Computed values

MACE-MPA-0 (machine-learned potential) run on La2Sn5 in P2/m, monoclinic, neutral tin vacancy (site 2 of 6), 28-atom cell, La-rich finished: formation energy = 0.03 eV
r2SCAN meta-GGA run on La2CdZnAs2O2 in P-4m2, neutral Zn vacancy, 32-atom cell (remark: doubtful: the result may have an error that comes from the set-up or the analysis) finished: mean outward shift of the defect site's first shell of neighbours = -0.068 Å
TM run on HoAu2 in I4/mmm finished: largest spin moment on one atom = 3.676 μB [experiment: ordered moment 6.4 μB (for Ho, neutron powder diffraction)]
SG4 run on Mg2Pd10AlGa3 in Amm2, orthorhombic finished: computed band gap = 0.00 eV
r2SCAN meta-GGA run on ordered Ge0.8Sn0.2 in C2/m, monoclinic finished: volume = 25.1 Å³/atom
DFT (PBEsol) run on CoAgAl2 in I-4m2, tetragonal finished: lattice constant a = 3.655 Å, lattice constant c = 8.143 Å
DFT-LDA run on Y8FeSb3Te4 in R-3m, rhombohedral finished: density of states within about 0.4 eV of the Fermi level = 0.573 states/eV per atom
MS0 run on ScZr2Ni2 in P4/mbm, tetragonal, (1 0 0) surface plane, 10.9 Å film finished: density of states within about 0.2 eV of the Fermi level = 0.867 states/eV per atom